Simulation summary

At the AM05 level, V3W2Al [P4/mmm] shows an average volume per atom of 14.2 Å^3/atom. According to PET-OMat-S (machine-learned potential), tetragonal LaGa6Al [P4/mmm, #123] (+1% uniaxial strain along [110]) has an average volume per atom of 20.6 Å^3/atom. At the r2SCAN+D3(BJ) level, triclinic C14H4Te12 [P-1, #2] shows a D_calc of 4.519 g cm⁻³, an average nearest-neighbor distance of 1.576 Å, an a-axis length of 6.867 Å, a b lattice parameter of 6.911 Å, a unit-cell edge length c of 14.05 Å and a Te-site bond length averaged over the 2 nearest neighbours of 2.107 Å. At the r2SCAN level, rhombohedral Ni2CrTaO6 [R3, #146] shows an E_f of -2.15 eV atom⁻¹. At the PBEsol+D3(BJ) level, cubic indium(III) nitride [F-43m, #216] shows an E_f of -0.19 eV atom⁻¹. Experimentally, InN (P63mc) has a formation enthalpy of -4.8 kcal/mol (298 K). At the PBEsol level, hedenbergite (CaFeSi2O6) (spins ferromagnetic) shows a magnetic moment per atom of 0.40 Bohr magnetons per atom. According to r2SCAN+D3(BJ), HfZrSeO5 [Pm] has a bulk modulus K of 75 GPa. At the r2SCAN level, rhombohedral Hg3Zn4S3Te4 [R3m, #160] shows an average volume per atom of 27.4 Å^3/atom. At the CHGNet 0.3.0+D3(BJ) (machine-learned potential) level, tetragonal Pb2LiCuS2F2 [P-4m2, #115] (-3.6% biaxial strain in the (001) plane, other dimensions held) shows an energy difference ΔE with respect to the unstrained lattice of 23.01 meV atom⁻¹ and an average in-plane stress (σxx + σyy)/2 (tensile > 0) of -6.598 GPa. According to OFR2, monoclinic Mn2Ag2AsS6 [C2/m, #12] (spins ferromagnetic) has a magnetic moment per atom of 0.42 Bohr magnetons per atom. According to HSE06, monoclinic VWO5 [C2/c, #15] has a calculated bandgap of 0.00 eV. According to PBEsol, monoclinic Hg3BiI3 [Pm, #6] (-1.5% uniaxial strain along [010]) has an energy difference ΔE with respect to the unstrained lattice of 0.471 meV atom⁻¹ and a uniaxial stress (tension positive) of -0.256 GPa. At the GFN1-xTB (tight binding) level, In3AlNAs3 [P3m1] shows an average volume per atom of 22.7 Å^3/atom. According to TPSS, tetragonal LaLuAl2O6 [P4/mmm, #123] (at 3 GPa) has a harmonic mean of the directional hole effective masses of 0.857 mₑ. At the HSE06 level, Cu3N [Pm-3m] shows a Poisson's ratio (Hill) of 0.341, an isotropic aggregate VP of 5.316 km s⁻¹, an aggregate shear-wave velocity VS of 2.613 km s⁻¹ and an elastic-constant Debye temperature TD of 363.1 K. According to TM, cubic VGa4 [Im-3m, #229] has a D(E) averaged from about 0.4 eV below to about 0.4 eV above EF of 0.759 states/eV per atom, a DOS spin polarization near EF of -10.39 % and a maximum atom-resolved spin moment of 0.463 μB. At the r2SCAN level, trigonal ordered In0.5Ga0.5P0.25Sb0.75 [P3m1, #156] (-2.4% biaxial strain in the (0001) plane, other dimensions held) shows an average nearest-neighbor distance of 2.615 Å, a minimum first-shell distance around P of 2.537 Å and a longest P–neighbour distance in the first coordination sphere of 2.538 Å. At the SOGGA level, RuB [P-6m2] shows an average volume per atom of 9.8 Å^3/atom. At the PET-OMat-S (machine-learned potential) level, tetragonal ordered HgS0.4Te0.6 [I-4m2, #119] (+1.12% shear strain between [001] and [110]) shows an energy difference ΔE with respect to the unstrained lattice of 0.225 meV atom⁻¹ and a stress in shear of 0.194 GPa. According to PBEsol+DMFT, bcc molybdenum (-1.5% biaxial strain in the (111) plane) has a calculated bandgap of 0.00 eV. In experiments on unstrained Mo (Im-3m), the band gap is 0 eV (a metal, no gap). According to r2SCAN+D3(BJ), triclinic C52H46S4 [P-1, #2] has an E_f of -0.02 eV atom⁻¹. According to MACE-MPA-0 (machine-learned potential), PuSi3 [P4/mmm] has an E_f of -0.40 eV atom⁻¹. According to HSE06, BeAg2SnSe4 [I-42m] (+2% biaxial strain in the (001) plane, other dimensions held) has a calculated minimum direct energy gap of 0.669 eV. At the optB88-vdW level, Sc2SbSe [Pmmn] shows a D(E) averaged from about 0.2 eV below to about 0.2 eV above EF of 0.495 states/eV per atom. At the TPSS level, trigonal AuAgIn2 [P3m1, #156] (at 3 GPa) (remark: doubtful) shows a ⟨vF⟩ of 9.661 10⁵ m/s. According to r2SCAN, trigonal Ca3Ga3Si2SbO14 [P321, #150] (+1.5% biaxial strain in the (0001) plane) has an energy difference ΔE with respect to the unstrained lattice of 2.681 meV atom⁻¹ and an average in-plane stress (σxx + σyy)/2 (tensile > 0) of 2.645 GPa. According to r2SCAN+D3(BJ), monoclinic sulphur [P2_1/c, #14] (+2% biaxial strain in the (010) plane) has an average volume per atom of 24.8 Å^3/atom. Experiment gives unstrained S (P21/c) a volume of 24.30 Å³/atom (diffraction). At the MEAM (force field) level, monoclinic Mn6Fe3Co2Ni [Cm, #8] (+1% biaxial strain in the (001) plane) shows an energy difference ΔE with respect to the unstrained lattice of 1.422 meV atom⁻¹ and an average in-plane stress (σxx + σyy)/2 (tensile > 0) of 1.875 GPa. At the PBEsol level, tetragonal Ta4RhSi [I422, #97] shows an average volume per atom of 16.3 Å^3/atom. According to PET-MAD-S 1.6 (machine-learned potential), monoclinic YAgTeSe [P2/m, #10] has an average volume per atom of 26.9 Å^3/atom. At the MACE-MPA-0 (machine-learned potential) level, cubic KCaTa2O6 [Fm-3m, #225] shows a bulk modulus K of 182 GPa. At the r2SCAN level, Cr3Si-type Nb3Sb (+1% uniaxial strain along [001]) shows a D_calc of 8.998 g cm⁻³, an average nearest-neighbor distance of 2.716 Å, a minimum first-shell distance around Sb of 2.945 Å, a longest Sb–neighbour distance in the first coordination sphere of 2.971 Å and an average Poisson strain of -0.230 %. Experiment gives unstrained Nb3Sb (β-W, Pm-3n) a density of 9.126 g/cm³.